{"compound": "K2Cu5(OH)4Cl8·2H2O", "space_group": "Pc", "method": "r2SCAN meta-GGA", "atomic volume [Å^3/atom]": 15.4, "measured": "K2Cu5H8Cl8O6 (P21/c): volume = 15.51 Å³/atom (diffraction)"}
{"compound": "LaNiC2", "space_group": "Amm2", "method": "r2SCAN meta-GGA", "bare Drude plasma energy [eV]": 3.13, "minimum unscreened ħω_p over polarizations [eV]": 2.56, "lowest-energy plasmon [eV]": 13.67, "interband absorption edge [eV]": 0.49, "solar absorptance of an opaque sample [%]": 59, "luminous transmittance T_lum for a 10 nm thin film [%]": 38}
{"compound": "Mo4VW8", "space_group": "R-3m", "method": "r2SCAN meta-GGA", "average QTAIM atomic volume of V [Å^3]": 10.2, "average QTAIM atomic volume of W [Å^3]": 16.7, "average QTAIM atomic volume of Mo [Å^3]": 14.9}
{"compound": "CO5Tb2", "space_group": "Cmcm", "method": "r2SCAN meta-GGA", "effective hole mass along the crystallographic c axis [m₀]": 1.1, "m_h* (∥ b) [m₀]": 2.0, "hole effective mass along a [m₀]": 3.1}
{"compound": "Y3ONSe2", "space_group": "C2/m", "method": "r²SCAN shifted to the HSE06 gap", "zero-frequency electronic refractive index": 2.40, "electronic contribution to the dielectric constant": 5.77, "589 nm refractive index": 2.53, "double refraction at long wavelengths": 0.051, "optical anisotropy Δn (589 nm)": 0.071, "Abbe no.": 14}
{"compound": "Sc2SnZn2", "space_group": "P4/mbm", "method": "r2SCAN meta-GGA", "atomic volume [Å^3/atom]": 19.5}
{"compound": "Cu2O2STeY2", "space_group": "P4mm", "method": "r2SCAN meta-GGA", "ΔE_f [eV per atom]": -2.13}
{"compound": "AuGe4Ir3Sr2", "space_group": "P-4m2", "method": "r2SCAN meta-GGA", "bare Drude plasma energy [eV]": 3.93, "minimum unscreened ħω_p over polarizations [eV]": 2.59, "lowest-energy plasmon [eV]": 14.98, "quasi-static Q_LSPR (−ε_1/ε_2) at 633 nm": 0.71, "solar absorptance of an opaque sample [%]": 36, "luminous transmittance T_lum for a 10 nm thin film [%]": 38}
{"compound": "Mg8ZnGa2", "space_group": "C2/m", "method": "r2SCAN meta-GGA", "imaginary dielectric function ε_2 (interband only) at 0.5 eV": 76, "imaginary dielectric function ε_2 (interband only) at 0.75 eV": 40, "imaginary dielectric function ε_2 (interband only) at 1 eV": 48, "imaginary dielectric function ε_2 (interband only) at 1.25 eV": 61, "imaginary dielectric function ε_2 (interband only) at 1.5 eV": 54, "imaginary dielectric function ε_2 (interband only) at 2 eV": 33}
{"compound": "FeMnO8P2", "space_group": "P2_1/m", "method": "r²SCAN+U shifted to the HSE06 gap", "zero-frequency electronic refractive index": 1.87, "electronic contribution to the dielectric constant": 3.50, "589 nm refractive index": 1.95, "double refraction at long wavelengths": 0.123, "optical anisotropy Δn (589 nm)": 0.151, "threshold energy for direct absorption of 1 per micrometer [eV]": 2.71}
{"compound": "K7(P6O18)(NO3)·H2O", "space_group": "P1", "method": "r2SCAN meta-GGA", "r2SCAN gap without SOC [eV]": 4.31}
{"compound": "P2S3SbY6", "space_group": "C2/m", "method": "r2SCAN meta-GGA", "atomic volume [Å^3/atom]": 23.2}
{"compound": "Au3Pd2Ti2", "space_group": "C2/m", "method": "r2SCAN meta-GGA", "atomic volume [Å^3/atom]": 16.0}
{"compound": "Rb2CoPdCl6", "space_group": "R-3m", "method": "r²SCAN+U", "computed minimum vertical gap between the valence and conduction bands [eV]": 1.07}
{"compound": "In2Mg5", "space_group": "Cmcm", "method": "r2SCAN meta-GGA", "average QTAIM atomic volume of Mg [Å^3]": 11.9, "average QTAIM atomic volume of In [Å^3]": 49.7}
{"compound": "rocksaline MgMoN2", "method": "r²SCAN shifted to the HSE06 gap", "n(E ⊥ c) at 589 nm": 3.95, "n_c(589 nm)": 2.81}
{"compound": "Pt11W3", "space_group": "Amm2", "method": "r2SCAN meta-GGA", "G-modulus [GPa]": 97.3, "Young's modulus E [GPa]": 263, "Poisson coefficient": 0.35, "density ρ [g/cm³]": 21, "bulk modulus under hydrostatic loading [GPa]": 299, "A_U": 0.55}
{"compound": "CaNa2PuSe4", "space_group": "P2/m", "method": "r²SCAN+rVV10 shifted to the HSE06 gap", "computed absorption threshold measured from the band-gap energy [eV]": 0.09, "threshold energy for direct absorption of 10 per micrometer [eV]": 1.95, "coefficient of direct absorption for 589 nm light [per μm]": 15, "ideal PCE at 0.5 μm absorber thickness (direct transitions only) [%]": 28.8}
{"compound": "BaCo2Si2", "space_group": "I4/mmm", "method": "r2SCAN meta-GGA", "maximum ρλ over the transport axes [×10⁻¹⁶ Ω m²]": 30.4}
{"compound": "monoclinic O2W", "space_group": "P2_1/c", "method": "r²SCAN+U", "magnitude of the W spin magnetic moment with spin-orbit coupling [μB]": 0.68}
{"compound": "Sr2ZnP2", "space_group": "Cmc21", "method": "r²SCAN+rVV10", "average QTAIM atomic volume of Sr [Å^3]": 19.7, "average QTAIM atomic volume of Zn [Å^3]": 16.1, "average QTAIM atomic volume of P [Å^3]": 34.7}
{"compound": "antiferrodistortive EuO3Ti", "method": "r2SCAN meta-GGA", "ratio of absorption cross-section to particle volume for a small sphere suspended in water at wavelengths of 400 to 700 nm [μm²/μm³]": 2.6, "ratio of absorption cross-section to particle volume for a small sphere suspended in water at wavelengths of 700 to 1350 nm [μm²/μm³]": 14}
{"compound": "Na2Cu2B12O21", "space_group": "C2/c", "method": "r²SCAN+U", "magnetic moment [Bohr magnetons per atom]": 0.00}
{"compound": "Al4Ca2GaZn3", "space_group": "P-4m2", "method": "r2SCAN meta-GGA", "real part ε_1 of the complex permittivity for 633 nm light": 4.2, "ε″(633 nm)": 27}
{"compound": "AlIn2LaPd4", "space_group": "R-3m", "method": "r2SCAN meta-GGA", "ratio of absorption cross-section to particle volume for a small sphere suspended in water at wavelengths of 400 to 700 nm [μm²/μm³]": 30, "ratio of absorption cross-section to particle volume for a small sphere suspended in water at wavelengths of 700 to 1350 nm [μm²/μm³]": 3.8}
{"compound": "OsRuTe4", "space_group": "P2/m", "system": "99Ru Mössbauer spectrum", "method": "r2SCAN meta-GGA", "Ru Mössbauer shift δ (w.r.t. Ru metal) [mm/s]": -0.57, "eQV_zz(Ru) [mm/s]": -0.29, "principal EFG component V_zz at the Ru site [×10²¹ V/m²]": -3.70, "η_Q(Ru)": 0.82}
{"compound": "Os2Zr", "space_group": "P6_3/mmc", "method": "r2SCAN meta-GGA", "remark": "metallic, and in good metals electrons carry most of the heat", "bulk-to-shear modulus ratio": 2.87, "longitudinal acoustic velocity [km s⁻¹]": 5.13, "shear sound velocity [km s⁻¹]": 2.50, "mean sound speed [km s⁻¹]": 2.81, "Debye characteristic temperature [K]": 327, "κ_min [W/m·K]": 0.86, "measured": "Debye temperature = 346 K (polycrystal, calorimetric, low-temperature heat capacity)"}
{"compound": "AuCu2Sr2", "space_group": "C2/m", "method": "r2SCAN meta-GGA", "width of the photon-energy range with hyperbolic dispersion [eV]": 0.00, "mean imaginary part of the interband dielectric function from 800 to 2500 nm": 31}
{"compound": "NO2Tl", "space_group": "P3_121", "method": "r2SCAN meta-GGA", "bulk-to-shear modulus ratio": 2.64, "longitudinal acoustic velocity [km s⁻¹]": 2.51, "shear sound velocity [km s⁻¹]": 1.26, "mean sound speed [km s⁻¹]": 1.41, "Debye characteristic temperature [K]": 165, "κ_min [W/m·K]": 0.43}
{"compound": "Nb3V8Ru", "space_group": "R3m", "method": "r2SCAN meta-GGA", "principal EFG component V_zz at the Ru site [×10²¹ V/m²]": -1.21, "η_Q(Ru)": 0.00, "magnitude of the Ru quadrupole coupling constant [MHz]": 13.5, "highest Ru NQR frequency [MHz]": 4.04}
{"compound": "Pa7Te", "space_group": "Fm-3m", "method": "r2SCAN meta-GGA", "⟨q_Bader⟩(Pa) [e]": 0.16, "⟨q_Bader⟩(Te) [e]": -1.13}
{"compound": "Bi3Cl7Te", "space_group": "P3m1", "method": "r²SCAN+rVV10", "occupied Te 5p band center relative to the valence band maximum [eV]": -0.99, "Cl 3p orbital occupancy per atom": 5.4, "occupied Cl 3p band center relative to the valence band maximum [eV]": -2.29}